{"formula": "BaMn2Sb2", "sg": "I4/mmm", "xc": "vdW-DF2", "spin moment at the Mn site [μB]": 3.80, "measured": "ordered moment = 3.83 μB (tetragonal ThCr2Si2-type, single crystal, for Mn, 6 K, single-crystal neutron diffraction)"}
{"formula": "BaV6O11", "sg": "P6_3/mmc", "xc": "SCAN", "mean atomic volume [Å^3/atom]": 10.7}
{"formula": "TlHgCl3", "sg": "Pnma", "xc": "rVV10", "a-axis lattice constant [Å]": 8.974, "cell length b [Å]": 4.268, "length of lattice vector c [Å]": 14.352, "measured": "a = 9.16, b = 4.355, c = 14.04 Å (powder X-ray diffraction, on the paper's own axes)"}
{"formula": "rhombohedral chromium tribromide", "xc": "r2SCANh", "remark": "without LO-TO splitting", "highest-frequency Γ mode without LO–TO splitting [cm⁻¹]": 309, "measured": "highest zone-centre phonon = 278 cm⁻¹ (rhombohedral BiI3 type, single crystal, Raman spectroscopy)"}
{"formula": "HgIn2Te4", "sg": "I-42m", "xc": "revPBE+D3", "ΔHf [eV atom⁻¹]": -0.21}
{"formula": "orthorhombic CuGeO3", "sg": "Pmma", "xc": "LDA", "optical dielectric constant": 7.70, "measured": "electronic permittivity = 3 (along y)"}
{"formula": "Ta4AlC3 MAX phase", "xc": "r2SCAN+rVV10", "a-axis lattice constant [Å]": 3.082, "length of lattice vector c [Å]": 24.574, "measured": "a = 3.09, c = 23.7 Å (β)"}
{"formula": "cubic cobalt(II) oxide", "sg": "Fm-3m", "xc": "optB88-vdW", "remark": "the same as without the splitting, since it is a metal in optB88-vdW", "highest zone-center phonon frequency with LO-TO splitting [cm⁻¹]": 372, "measured": "zone-centre LO phonon = 520 cm⁻¹ (rock-salt, neutron scattering)"}
{"formula": "orthorhombic CuFe2S3", "xc": "r²SCAN", "mean atomic volume [Å^3/atom]": 18.4, "measured": "volume = 18.68 Å³/atom (diffraction)"}
{"formula": "TmAu2", "sg": "I4/mmm", "xc": "RPBE", "mean atomic volume [Å^3/atom]": 21.2, "measured": "volume = 19.69 Å³/atom (diffraction)"}
{"formula": "double perovskite strontium yttrium tantalate", "xc": "HSE06+D3", "calculated direct gap Eg^dir [eV]": 5.63, "measured": "band gap = 4.7 eV (powder, diffuse reflectance)"}
{"formula": "millerite (nickel(II) sulfide)", "sg": "R3m", "xc": "BEEF-vdW", "a-axis lattice constant [Å]": 9.655, "length of lattice vector c [Å]": 3.167, "measured": "a = 9.589, c = 3.165 Å (millerite, hexagonal setting, crystal structure quoted from earlier work)"}
{"formula": "AlO(OH)", "sg": "Pmn21", "xc": "HSE06+D3", "single-crystal elastic constant C33 [GPa]": 383, "single-crystal elastic constant C44 [GPa]": 184, "single-crystal elastic constant C66 [GPa]": 138}
{"formula": "La10OSe14", "sg": "I4_1/acd", "xc": "RPBE", "calculated band gap Eg [eV]": 1.64}
{"formula": "huebnerite manganese tungstate", "xc": "r2SCAN+D4", "remark": "without LO-TO splitting", "highest-frequency Γ mode without LO–TO splitting [cm⁻¹]": 847, "measured": "highest zone-centre phonon = 885 cm⁻¹ (Raman scattering)"}
{"formula": "HoAu2", "sg": "I4/mmm", "xc": "optB88-vdW", "ΔHf [eV atom⁻¹]": -0.96}
{"formula": "CeTe3 (cerium tritelluride)", "sg": "Cmcm", "xc": "optB86b-vdW", "ΔHf [eV atom⁻¹]": -0.99}
{"formula": "CaFe4Sb12", "sg": "Im-3", "xc": "revPBE", "a-axis lattice constant [Å]": 9.254, "measured": "a = 9.156 Å (powder X-ray diffraction)"}
{"formula": "Li2EuGeS4", "sg": "I-42m", "xc": "LAK", "total magnetic moment per atom [Bohr magnetons per atom]": 0.88}
{"formula": "Fe2GeO4", "sg": "Fd-3m", "xc": "rVV10", "mean atomic volume [Å^3/atom]": 10.9, "measured": "volume = 10.63 Å³/atom (diffraction)"}
{"formula": "rock-salt AgBr", "sg": "Fm-3m", "xc": "MS2", "longitudinal sound velocity [km/s]": 2.94, "shear wave velocity [km/s]": 1.17, "θD [K]": 135, "measured": "longitudinal speed of sound = 3.06 km/s (low temperature, LA phonon velocity near zone centre), Debye temperature = 137 K (NaCl type, from elastic constants)"}
{"formula": "spinel CuV2S4", "xc": "HSEsol", "calculated band gap Eg [eV]": 0.00, "measured": "band gap = 0 eV (spinel, a metal, no gap)"}
{"formula": "K2Hg3Sn2S8", "sg": "Aea2", "xc": "LDA", "a-axis lattice constant [Å]": 19.232, "cell length b [Å]": 9.711, "length of lattice vector c [Å]": 8.218, "measured": "a = 19.563, b = 9.853, c = 8.467 Å (single crystal, single-crystal X-ray diffraction, on the paper's own axes)"}
{"formula": "tolbachite (copper(II) chloride)", "sg": "C2/m", "xc": "r2SCAN+U+rVV10", "mean atomic volume [Å^3/atom]": 21.1, "measured": "volume = 21.92 Å³/atom (diffraction)"}
{"formula": "Rb4Ge(P2S6)2", "sg": "C2/c", "case": "on the r2SCAN+rVV10 structure", "xc": "HISS", "calculated band gap Eg [eV]": 3.60, "measured": "Rb4Ge(P2S6)2 (monoclinic): band gap = 3.0 eV"}
{"formula": "L21 Co2FeSi", "xc": "MS2", "spin moment at the Co site [μB]": 1.49, "spin moment at the Fe site [μB]": 2.97, "measured": "ordered moment = 1.2 μB (L2_1 full Heusler, for Co, 300 K, XMCD at L2), ordered moment = 2.6 μB (L2_1 full Heusler, for Fe, 300 K, XMCD at L2)"}
{"formula": "CdCl2-type nickel chloride", "xc": "LDA", "remark": "of the electrons alone, at long wavelengths", "n": 2.77, "birefringence": 0.320}
{"formula": "NiAs-type PtSn", "sg": "P63/mmc", "xc": "revPBE", "ΔHf [eV atom⁻¹]": -0.55, "measured": "formation enthalpy = -117 kJ/mol (give or take 0.022, at 298 K, by direct calorimetry)"}
{"formula": "B2 YIr", "sg": "Pm-3m", "xc": "r²SCAN", "ΔHf [eV atom⁻¹]": -0.88, "measured": "formation enthalpy = -132 kJ/mol (powder, direct synthesis calorimetry at 1473 K)"}
{"formula": "natrotantite (Na2Ta4O11)", "xc": "HSE06+D3", "ΔHf [eV atom⁻¹]": -2.83}
{"formula": "B6P", "sg": "R-3m", "xc": "HSE", "calculated direct gap Eg^dir [eV]": 3.50}
{"formula": "gamma-copper(I) bromide", "xc": "LDA", "a-axis lattice constant [Å]": 5.503, "measured": "a = 5.68 Å (cubic)"}